DFT results

## Na2SiP2 in No. 72
DFT-r2SCAN results
ε(0): 13.4

## ordered Sr0.25Ba0.75S in No. 123
DFT-PBEsol results
ε(0): 14.5

## MgCdPtO4 in Imma
DFT-r2SCAN results
ε(0): 9.4

## BeHgMg2S4 in No. 160
DFT-r2SCAN results
ε(0): 10.0

## ordered Cs1.5K0.5AuAs0.5P0.5 in No. 6
DFT-PBEsol results
remark: doubtful
ε(0): 14.3

## LaAlSeS in No. 6
DFT-PBEsol results
remark: doubtful
ε(0): 32.8

## Lu2SSe2 in No. 71
DFT-PBEsol results
remark: doubtful
ε(0): 18.0

## ordered Sc2Se1.5S0.5Te in No. 5, -1% biaxial strain parallel to (010)
DFT-r2SCAN results
ε(0): 20.1

## Mg3PCl3 in No. 6
DFT-r2SCAN results
ε(0): 5.6

## Rb2HfBr4I2 in No. 12
DFT-PBEsol results
ε(0): 8.2

## Zn4STe3 in Pmm2
DFT-PBEsol results
remark: doubtful
ε(0): 11.4

## BaCdOSe in No. 186, -0.75% biaxial strain parallel to (0001)
DFT (LDA) results
ε(0): 11.3

## silver tantalate in No. 12
DFT-r2SCAN results
ε(0): 16.2
expt.: AgTaO3 (R3c): static permittivity 150 (powder, dielectric measurement at 1 MHz)

## SrMg2AsBi in No. 156, with the lattice vectors of CaMg2AsBi
DFT-PBEsol results
remark: doubtful
ε(0): 16.1

## K2AlTlTe4 in I-42m
r2SCAN+D3(BJ)-ATM results
remark: doubtful
ε(0): 11.5

## TlHfS2Cl in P21/m, +3% uniaxial strain along [010], other dimensions held
DFT-r2SCAN results
ε(0): 24.9